Calculated properties

DFT-r2SCAN run on ZnNi3La4 (space group Pmm2, orthorhombic) (remark: metallic, and in good metals electrons carry most of the heat) finished: ratio of bulk modulus to shear modulus = 6.10, longitudinal wave speed c_L = 2.99 km/s, transverse elastic wave velocity v_t = 1.09 km/s, mean sound velocity v_m = 1.24 km/s, Θ_D = 128 K, lower limit of lattice thermal conductivity = 0.35 W/(m·K)
DFT-r2SCAN run on CoFe3Si4 (space group R3, rhombohedral) (remark: metallic, and in good metals electrons carry most of the heat) finished: ratio of bulk modulus to shear modulus = 1.85, longitudinal wave speed c_L = 7.69 km/s, transverse elastic wave velocity v_t = 4.31 km/s, mean sound velocity v_m = 4.80 km/s, Θ_D = 647 K, lower limit of lattice thermal conductivity = 1.9 W/(m·K)
r2SCAN+U run on ZrFeBa2O6 (space group Fm-3m, cubic) (remark: metallic, and in good metals electrons carry most of the heat) finished: ratio of bulk modulus to shear modulus = 2.21, longitudinal wave speed c_L = 6.19 km/s, transverse elastic wave velocity v_t = 3.29 km/s, mean sound velocity v_m = 3.67 km/s, Θ_D = 459 K, lower limit of lattice thermal conductivity = 1.2 W/(m·K)
DFT-r2SCAN run on Ga12MgY4 (space group Im-3m, cubic) (remark: metallic, and in good metals electrons carry most of the heat) finished: ratio of bulk modulus to shear modulus = 2.10, longitudinal wave speed c_L = 4.47 km/s, transverse elastic wave velocity v_t = 2.41 km/s, mean sound velocity v_m = 2.69 km/s, Θ_D = 298 K, lower limit of lattice thermal conductivity = 0.72 W/(m·K)
DFT-r2SCAN run on Ni2Mg5Y (space group Immm, orthorhombic) (remark: metallic, and in good metals electrons carry most of the heat) finished: ratio of bulk modulus to shear modulus = 2.30, longitudinal wave speed c_L = 5.23 km/s, transverse elastic wave velocity v_t = 2.74 km/s, mean sound velocity v_m = 3.07 km/s, Θ_D = 338 K, lower limit of lattice thermal conductivity = 0.82 W/(m·K)
DFT-r2SCAN run on RuSrO3 (space group P2_1/m, monoclinic) finished: ratio of bulk modulus to shear modulus = 2.21, longitudinal wave speed c_L = 6.01 km/s, transverse elastic wave velocity v_t = 3.20 km/s, mean sound velocity v_m = 3.57 km/s, Θ_D = 451 K, lower limit of lattice thermal conductivity = 1.2 W/(m·K); vs lab value: RuSrO3 (Pnma): longitudinal speed of sound 6.312 km/s (polycrystal, 295 K, experimental column of Table IV), transverse speed of sound 3.083 km/s (polycrystal, 295 K, experimental column of Table IV), Debye temperature 448 K (polycrystal, from elastic constants, speeds of sound)
DFT-r2SCAN run on YNi6Ga6 (space group Immm) (remark: metallic, and in good metals electrons carry most of the heat) finished: ratio of bulk modulus to shear modulus = 2.03, longitudinal wave speed c_L = 5.51 km/s, transverse elastic wave velocity v_t = 3.00 km/s, mean sound velocity v_m = 3.35 km/s, Θ_D = 419 K, lower limit of lattice thermal conductivity = 1.1 W/(m·K)
DFT-r2SCAN run on AlNiTh (space group P-62m, hexagonal) (remark: metallic, and in good metals electrons carry most of the heat) finished: ratio of bulk modulus to shear modulus = 2.18, longitudinal wave speed c_L = 4.39 km/s, transverse elastic wave velocity v_t = 2.34 km/s, mean sound velocity v_m = 2.62 km/s, Θ_D = 290 K, lower limit of lattice thermal conductivity = 0.70 W/(m·K)
r2SCAN+rVV10 run on YPSe3S (space group P-1, triclinic) finished: ratio of bulk modulus to shear modulus = 2.08, longitudinal wave speed c_L = 2.90 km/s, transverse elastic wave velocity v_t = 1.57 km/s, mean sound velocity v_m = 1.75 km/s, Θ_D = 176 K, lower limit of lattice thermal conductivity = 0.38 W/(m·K)
r2SCAN+rVV10 run on AgYBaTe3 (space group P2_1/m, monoclinic) finished: ratio of bulk modulus to shear modulus = 1.84, longitudinal wave speed c_L = 3.28 km/s, transverse elastic wave velocity v_t = 1.84 km/s, mean sound velocity v_m = 2.05 km/s, Θ_D = 190 K, lower limit of lattice thermal conductivity = 0.37 W/(m·K)
DFT-r2SCAN run on Cu3Pd2La2 (space group C2/m, monoclinic) (remark: metallic, and in good metals electrons carry most of the heat) finished: ratio of bulk modulus to shear modulus = 3.18, longitudinal wave speed c_L = 3.61 km/s, transverse elastic wave velocity v_t = 1.70 km/s, mean sound velocity v_m = 1.91 km/s, Θ_D = 209 K, lower limit of lattice thermal conductivity = 0.53 W/(m·K)
DFT-r2SCAN run on GaLa3Si (space group P2_1/m, monoclinic) (remark: metallic, and in good metals electrons carry most of the heat) finished: ratio of bulk modulus to shear modulus = 1.75, longitudinal wave speed c_L = 3.23 km/s, transverse elastic wave velocity v_t = 1.84 km/s, mean sound velocity v_m = 2.04 km/s, Θ_D = 200 K, lower limit of lattice thermal conductivity = 0.42 W/(m·K)